Calculated properties

Calculations on marcasite-type OsAs₂ with HSE06 yield an energy of formation of -0.38 eV/atom.
Calculations on Ba₃Gd₂P₄S₁₆ [Pbcn, No. 60] with r²SCANh yield a calculated least direct gap of 3.40 eV.
Calculations on BIBO (BiB₃O₆) with B3LYP (remark: it relaxed far from the starting structure) yield a lattice constant a of 6.881 Å, a lattice constant b of 5.560 Å, a lattice constant c of 6.683 Å and a cell angle β of 105.10 degrees. When it is measured, a = 7.12, b = 4.995, c = 6.508 Å (four-circle X-ray diffraction, on the paper's own axes).
With PBE, we obtain for GdAg₂ [I4/mmm, No. 139] an energy of formation of -0.29 eV/atom.
Calculations on BaZnOS [Cmcm, No. 63] with vdW-DF3-opt2 yield a volume of 19.2 Å³/atom. Experiment gives it a volume of 19.47 Å³/atom (240 K, diffraction).
Calculations on cubic perovskite KNbO₃ with r²SCAN0 yield a calculated band gap of 3.94 eV.
With PBE, we obtain for orthorhombic CaGeO₃ perovskite a volume of 10.8 Å³/atom. Experiment gives it a volume of 10.32 Å³/atom (diffraction).
Calculations on calciotantite (CaTa₄O₁₁) with PBE0 yield a lattice constant a of 6.213 Å and a lattice constant c of 12.270 Å. In the lab, CaTa4O11 (P6322) shows a = 6.217, c = 12.271 Å (diffraction).
Calculations on CeOs₄P₁₂ [Im3̄, No. 204] with HSE06+D3 yield an elastic constant C33 of 405 GPa, an elastic constant C44 of 136 GPa and an elastic constant C66 of 136 GPa.
Calculations on rutile-type OsO₂ with r²SCAN0 yield a calculated least direct gap of 1.90 eV.
Calculations on tenorite (CuO) with BLYP yield a spin moment of Cu of 0.00 μB. In experiments on it, the ordered moment is 0.65 μB (for Cu).
Calculations on C11b MoSi₂ with rev-vdW-DF2 yield a lattice constant a of 3.214 Å and a lattice constant c of 7.865 Å. Experimentally, it has a = 3.19, c = 7.83 Å (C11b).
Calculations on diopside (CaMgSi₂O₆) with revTPSS yield an elastic constant C33 of 260 GPa, an elastic constant C44 of 76.9 GPa and an elastic constant C66 of 72.6 GPa.
Calculations on MnPd [Pm-3m] with revPBE yield a spin moment of Mn of 3.88 μB. As measured, MnPd (CuAuI type, P4/mmm) has an ordered moment of 4.4 μB (for Mn, 298 K, neutron diffraction).
Calculations on rhombohedral B₄C with r2SCAN yield a cohesive energy of 6.50 eV per atom. In the lab, it shows a cohesive energy of 3020 kJ/mol.
With LAK, we obtain for CdSb-type ZnAs (on the r2SCAN structure) a calculated least direct gap of 1.33 eV.
Calculations on C15b ZrNi₅ with PBE yield a longitudinal speed of sound of 5.94 km/s, a transverse speed of sound of 3.20 km/s and a Debye temperature of 457 K. Measurements on it find a Debye temperature of 485 K (AuBe5 type).
Calculations on smithsonite (ZnCO3) [R-3c] with revPBE yield a bulk modulus of 102 GPa. In experiments on ZnCO3 (R-3c), the bulk modulus is 124 GPa (compression equation of state).
With HSE06, we obtain for Tl₆SeI₄ [P4/mnc, No. 128] a lattice constant a of 9.470 Å and a lattice constant c of 10.021 Å. Experimentally, it has a = 9.18, c = 9.68 Å.
Calculations on Cs₂Hg₃I₈ [Cm, No. 8] with LDA yield a volume of 41.0 Å³/atom. Experiment gives it a volume of 45.23 Å³/atom (294 K, diffraction).
Calculations on cubic ZrW₂O₈ [P2₁3, No. 198] with r²SCAN0 yield an energy of formation of -2.62 eV/atom.
With HSE06+D3, we obtain for NaBH₄ [P4₂/nmc, No. 137] a lattice constant a of 4.212 Å and a lattice constant c of 5.717 Å. Experimentally, NaBH4 (P42/nmc) has a = 4.354, c = 5.907 Å (tetragonal, 78 K, body-centred cell, X-ray diffraction).
With r2SCAN, we obtain for Na3Sn2ClF6 [R-3c] a cohesive energy of 3.93 eV per atom.
With vdW-DF-cx, we obtain for TmPO4 [I41/amd] an elastic constant C33 of 386 GPa, an elastic constant C44 of 83.4 GPa and an elastic constant C66 of 20.7 GPa. Experiment gives it a C44 of 67 GPa (zircon, earlier measurement) and a C66 of 16 GPa (zircon, earlier measurement).
With r²SCAN+rVV10, we obtain for cubic BaF2 [Fm-3m] a cohesive energy of 5.56 eV per atom. In experiments on it, the cohesive energy is 1533 kJ/mol (atomization energy of the solid, per formula unit).
With rVV10, we obtain for infinite-layer LaNiO₂ a bulk modulus of 147 GPa.
With BEEF-vdW, we obtain for Co3Sn2S2 [R-3m] a lattice constant a of 5.422 Å and a lattice constant c of 13.253 Å. In experiments on it, a = 5.371 Å (rhombohedral).
With optB86b-vdW, we obtain for topaz-OH (Al₂SiO₄(OH)₂) [Pnma, No. 62] a bulk modulus of 155 GPa.
Calculations on NaInSe2 [R-3m] (on the r2SCAN structure) with an optimally tuned hybrid with spin-orbit coupling yield a calculated least direct gap of 2.31 eV.
Calculations on α-SnSe with r²SCAN+D3 yield an isotropic shear modulus of 19.0 GPa, an isotropic Young's modulus of 46.1 GPa, an isotropic Poisson's ratio of 0.212, an elastic constant C11 of 50.3 GPa, an elastic constant C12 of 8.7 GPa and an elastic constant C13 of 13.7 GPa. Measurements on SnSe (Pnma) find a shear modulus of 16 GPa (α), a Young's modulus of 39 GPa (α) and a Poisson's ratio of 0.22 (α).
With rev-vdW-DF2, we obtain for full-Heusler Ni₂ZrSn a longitudinal speed of sound of 4.99 km/s, a transverse speed of sound of 2.34 km/s and a Debye temperature of 311 K. When Ni2ZrSn (Fm-3m) is measured, the Debye temperature is 318 K (Heusler).
Calculations on WAl₄ [Cm, No. 8] with rVV10 yield a volume of 16.3 Å³/atom.